First-principles data

r2SCAN run on LuCu3S3 [#148] finished: computed smallest direct band-gap energy Eg,dir = 1.70 eV; vs experiment: LuCu3S3 (trigonal, P-3): band gap = 1.5 eV (thermal gap from conductivity)
r2SCANh run on 1:2 ordered perovskite Ba3MgTa2O9 finished: average volume per atom = 13.6 Å³ per atom; vs experiment: volume = 13.65 Å³/atom (diffraction)
r2SCAN+D4 run on GeSiTe3 [#14], (100) surface plane finished: IP = 5.09 eV
Boltzmann equation in r2SCAN run on tetragonal scheelite BiVO4 [#88] finished: fraction of the phonon thermal conductivity carried by interband tunneling at 300 K (r2SCAN BTE) = 39.30 %, κL,max/κL,min (r2SCAN, 300 K) = 1.31, r2SCAN phonon thermal conductivity κph in the direction of poorest heat conduction at 300 K = 1.35 W/m·K, r2SCAN average phonon linewidth-to-frequency ratio at 300 K = 6.6 %, r2SCAN BTE lattice thermal conductivity at 300 K, averaged over x, y and z = 1.63 W/m·K; vs experiment: BiVO4 (C2/c): thermal conductivity = 1.74 W/(m K) (polycrystal, 96% dense, 295 K, laser flash diffusivity with DSC heat capacity)
r2SCAN+rVV10 with independent particles and HSE06's gap, at 589 nm run on AgMg2AlTe4 [#121] finished: birefringence at 589 nm (if below the direct band gap) = 0.047, sub-direct-gap refractive index n(589 nm) = 2.67
Boltzmann equation in r2SCAN run on Cu6TaNbSe8 [P-4m2], temperature: 300 finished: average κL (r2SCAN, 300 K) = 5.16 W/m·K, 300 K lattice thermal conductivity (LTC) in the lowest-κ direction from r2SCAN Boltzmann transport calculations = 4.99 W/m·K, κL,max/κL,min at 300 K (r2SCAN, BTE) = 1.05, r2SCAN average phonon linewidth-to-frequency ratio at 300 K = 1.8 %, fraction of the phonon thermal conductivity carried by interband tunneling at 300 K (r2SCAN BTE) = 1.71 %
Boltzmann equation in r2SCAN+U run on calcite-type VBO3 [R-3c] (remark: without scattering by spins) finished: r2SCAN+U anisotropy ratio (max/min) of the lattice thermal conductivity at 300 K = 1.04, lattice thermal conductivity along the least conductive direction at 300 K (r2SCAN+U) = 31.18 W/m·K, r2SCAN+U BTE lattice thermal conductivity κ_lat at 300 K, averaged over x, y and z = 32.11 W/m·K
r2SCANh run on Rb2SbB3O8 [#14] finished: high-frequency dielectric constant = 2.66, minimum optical phonon frequency at q = 0 = 35 cm-1, maximum zone-center phonon frequency with LO-TO splitting = 1409 cm-1
Boltzmann equation in r2SCAN+rVV10 run on Mg4ZnO5 [#87], temperature: 300 finished: r2SCAN BTE lattice thermal conductivity at 300 K, averaged over x, y and z = 19.96 W/m·K, lowest directional κL at 300 K (r2SCAN+vdW) = 19.78 W/m·K, κL,max/κL,min at 300 K (r2SCAN, BTE) = 1.03, average phonon broadening relative to mode frequency at 300 K from the BTE with the r2SCAN functional = 1.28 %, fraction of the phonon thermal conductivity carried by interband tunneling at 300 K (r2SCAN BTE) = 3.74 %
Boltzmann equation in r2SCAN run on LiBeAs [P4/nmm] finished: fraction of the phonon thermal conductivity carried by interband tunneling at 300 K (r2SCAN BTE) = 2.12 %, r2SCAN+rVV10 anisotropy ratio (max/min) of the lattice thermal conductivity at 300 K = 2.17, lowest directional κL at 300 K (r2SCAN+vdW) = 4.60 W/m·K, average frequency-normalised phonon broadening at 300 K from r2SCAN including dispersion interactions = 2.87 %, directionally averaged κL at 300 K (r2SCAN, with vdW corrections for layers and chains) = 8.18 W/m·K
r2SCAN run on CsLaZnTe3 [#63] finished: lattice contribution to the thermal conductivity at 300 K, maximized over direction (Boltzmann equation, r2SCAN functional) = 1.14 W/m·K
r2SCAN+rVV10, for the best-conducting or the mean polarisation run on Pr5Pd2Bi [#140] (remark: above a zero of ε1 at 2.07 eV that is too damped to count) finished: lowest plasmon energy for the electric field along the most conductive direction or averaged over directions = 12.12 eV
r2SCAN run on Zr3Ga3C [#227] finished: average volume per atom = 16.7 Å³ per atom
r2SCAN run on AuGaSn [#129] finished: charge-current spin polarization Pj (majority spin positive) = 0.00 %, smallest principal plasma frequency = 5.89 eV, ħω_p (largest principal component) = 6.64 eV, product of bulk resistivity and electron mean free path = 13.1 10⁻¹⁶ Ω m², ρλ figure of merit along the optimum axis = 12.4 10⁻¹⁶ Ω m², product of bulk resistivity and mean free path along the least favourable axis = 15.0 10⁻¹⁶ Ω m²
r2SCAN run on Ti4C3N [R-3m] finished: pressure coefficient dν/dP of the highest optical mode at Γ = 3.06 cm⁻¹ per GPa, Gruneisen parameter of the highest-frequency Gamma-point phonon = 1.12, pressure slope dν/dP of the highest-wavenumber Raman band = 3.12 cm⁻¹ per GPa, smallest zone-centre mode Grüneisen parameter γi (ω > 50 cm⁻¹) = 1.12, bulk modulus K under hydrostatic loading = 271 GPa, highest Γ-point phonon frequency without LO–TO splitting = 738 cm-1
r2SCAN+rVV10 run on KGa3 [#119] finished: bulk modulus B = 42 GPa
HSE06+D3 run on GeSb2Te4 [#166] finished: net spin moment = 0.00 μ_B/atom
r2SCAN+rVV10 run on CsNdCdTe3 [Cmcm] finished: formation enthalpy = -1.32 eV atom⁻¹
r2SCAN, for the best-conducting or the mean polarisation run on Ho3Pt4Al7 [#12] (remark: above a zero of ε1 at 3.71 eV that is too damped to count) finished: lowest plasmon energy for the electric field along the most conductive direction or averaged over directions = 16.28 eV
Boltzmann equation in r2SCAN run on Ga2SiTe [#122] finished: fraction of the phonon thermal conductivity carried by interband tunneling at 300 K (r2SCAN BTE) = 0.96 %, κL,max/κL,min at 300 K (r2SCAN, BTE) = 1.13, 300 K lattice thermal conductivity (LTC) in the lowest-κ direction from r2SCAN Boltzmann transport calculations = 10.91 W/m·K, average phonon broadening relative to mode frequency at 300 K from the BTE with the r2SCAN functional = 0.58 %, average κL (r2SCAN, 300 K) = 11.84 W/m·K
r2SCAN run on CsTbTe4 [#125], (001) surface plane (remark: 4f levels left out) finished: IP = 1.15 eV
r2SCAN run on LiRhS2 [R-3m] finished: volumetric mass density = 4.55 g cm⁻³, energy relative to competing phases = 47 meV per atom, cohesive energy = 4.16 eV atom⁻¹
HSE06 run on Mn3Fe3(PO4)4 [#2] finished: computed smallest direct band-gap energy Eg,dir = 3.63 eV
r2SCAN+U run on Cd3Ni3Sb4O16 [#14] (remark: the magnetic order is undecided) finished: highest magnetic moment on any atom = 1.68 μ_B, net magnetization = 0.07 T, energy gain of the FM state over the most stable alternative spin configuration = -19 meV per magnetic atom
HSE06 run on PbSc2S4 [#62] finished: computed Eg = 2.40 eV
r2SCAN run on MnFe14Ga [#65], (100) surface plane finished: surface energy per unit area = 2.20 J m-2
an independent-particle absorption spectrum (r2SCAN, shifted to HSE06's gap) run on Aurivillius-phase SrBi4Ti4O15 [#36] finished: computed optical absorption edge minus bandgap = 0.21 eV, Δn(589 nm) = 0.067, refractive index at 589 nm = 2.38
r2SCAN+rVV10 run on KInTe2 [#140], (110) surface plane finished: surface energy per unit area = 0.31 J m-2
r2SCAN+U run on BaCu2O3 [#65] finished: bulk modulus B = 98 GPa
r2SCAN run on Sc5AsSe5 [#12], (010) surface plane finished: surface energy per unit area = 0.49 J m-2
r2SCAN run on Hf2TiN2 [#12] finished: volumetric mass density = 11.04 g cm⁻³, energy relative to competing phases = 28 meV per atom, cohesive energy = 7.01 eV atom⁻¹, density of states at the Fermi level = 0.371 per eV per atom
r2SCAN run on cubic Co2NbSn finished: formation enthalpy = -0.13 eV atom⁻¹